Calculated properties

crystal  space group  system  theory  remark  result  observed
ordered PbTe₀.₇₅S₀.₂₅  #221  -  DFT-PBE  -  volume 34.0 A^3/atom  -
ordered PbS₀.₅Se₀.₅  #166  (112̄0) surface plane, 4.3 Å film  DFT-PBE  -  nearest-neighbor distance averaged over all atoms 2.763 angstrom; height difference between the highest and lowest nuclei in the film 1.962 angstrom; min. internuclear distance 2.730 angstrom  -
iron cobalt telluride (FeCoTe₂)  #115  -  DFT (LDA)  -  volume 20.1 A^3/atom  -
MgZnCl4  C2/m  -  PBE+D3(BJ)  -  electron band mass 0.47 m_0  -
TaNbAsP  #44  (0 1 0) surface plane, 5.1 Å film  DFT-PBE  doubtful: it includes the strain energy of another functional's geometry  γ_surf 2.57 J m-2  -
Y-Sc-Cu compound YSc₃Cu₄  #229  -  DFT (LDA)  -  volume 16.6 A^3/atom  -
ordered Sn₀.₅Ge₀.₅N  #46  (0 1 0) surface plane, 7.7 Å film  optB88-vdW  -  γ_surf 1.11 J m-2  -
lanthanum lutetium rhodium boride (LaLuRh₆B₄)  #191  -  DFT-PBE  -  density of states within about 0.4 eV of the Fermi energy 0.386 states/eV per atom; modulus of rigidity (Hill average) 105.4 GPa; Young's modulus E in the Hill approximation 270.0 GPa; single-crystal elastic constant C11 373.5 GPa; single-crystal elastic constant C12 118.3 GPa; single-crystal elastic constant C13 140.4 GPa  -
W₂MoS₃Se₃  #8  two-dimensional crystal, 1 layer  PBE+D3(BJ)  -  energy of cleavage 0.54 J m-2  -
ReWS2Se2  Pm  -  PBE+D3(BJ)  -  ρ 9.006 g/cm^3; nearest-neighbor distance averaged over all atoms 2.430 angstrom; mean nearest-neighbour (NN) distance of tungsten for a coordination number of 6 2.484 angstrom; mean nearest-neighbour (NN) distance of rhenium for a coordination number of 6 2.459 angstrom  -
calcium indium oxide (CaIn₂O₄)  #141  La_Ca, 1 in 4  DFT-PBEsol  -  a 6.616 angstrom; length of lattice vector c 9.359 angstrom; average of the 4 shortest interatomic distances from the doping site 2.272 angstrom; ΔV/V (per-atom volumes) 2.580 %  -
orthorhombic tridymite (SiO₂)  #20  -  hybrid DFT (HSE06)  -  calculated E_g (direct) 7.312 eV  SiO2 (P42/mnm): optical gap = 8.75 eV (single crystal, 290 K, optical absorption threshold)
Co-Al compound CoAl₆  -  (100) surface slab, about 9 Å thick ({310} on the underlying cubic axes), with Fe for the outermost Al  r²SCAN+rVV10  doubtful  workfunction 4.47 eV  -
TiNbN2  P3m1  (11-20) surface, 9.6 Å film  SevenNet-l3i5 (machine-learned potential)  -  γ_surf 1.18 J m-2  -
ordered Si₀.₇₅Ge₀.₂₅O₂  #5  -  PBE+D3  doubtful: it includes the strain energy of another functional's geometry  alloy formation enthalpy from the P41212 parent compounds SiO₂ and GeO₂ 6.568 meV/atom  -
Hf2TiS6  C2/m  sheet, 1 layer  PBE+D3(BJ)  -  ionization energy 6.14 eV  -
orthorhombic GeS  Pnma  -  rVV10  doubtful  hole conductivity effective mass (directional harmonic mean) 0.513 m_0  hole mass = 2.44 m_e (orthorhombic layered, along c, 77 K, ARPES)
wolframite InTaO₄  #13  Ta_In⁰, 24-atom cell  DFT-PBEsol  -  average outward displacement of the defect's nearest neighbors -0.128 angstrom; displacement d_max of the most displaced host atom 0.151 angstrom  -
ordered W₀.₅Mo₀.₅O₃  #26  two-dimensional crystal, 1 layer  rev-vdW-DF2  -  nearest-neighbor distance averaged over all atoms 1.787 angstrom; thickness t measured between outermost atomic centres 6.371 angstrom; a 3.724 angstrom; length of lattice vector b 3.824 angstrom  -
tantalum niobium vanadium nitride (TaNb₂V₃N₆)  #174  -  DFT-PBE  -  density of states within about 0.4 eV of the Fermi energy 0.233 states/eV per atom  -
potassium iodide (KI)  #225  (0 0 1) surface plane, 18.0 Å film  HSE06@PBE  -  calculated E_g (direct) 4.787 eV  bulk KI (Fm-3m): optical gap = 5.8 eV (lowest absorption peak)
antiperovskite MgCNi₃  -  V_Mg⁰, 35-atom cell, from the pure elements  PET-OMat-S (machine-learned potential)  -  formation energy E_f 2.10 eV  -
Heusler NbRu₂Al  -  (1 1 0) surface plane, 8.7 Å film  DFT (LDA)  -  density of states within about 0.2 eV of the Fermi energy 0.589 states/eV per atom  -
Ba₄HfZrSn₂O₁₂  #139  -  SevenNet-0 (machine-learned potential)  -  volume 14.9 A^3/atom  -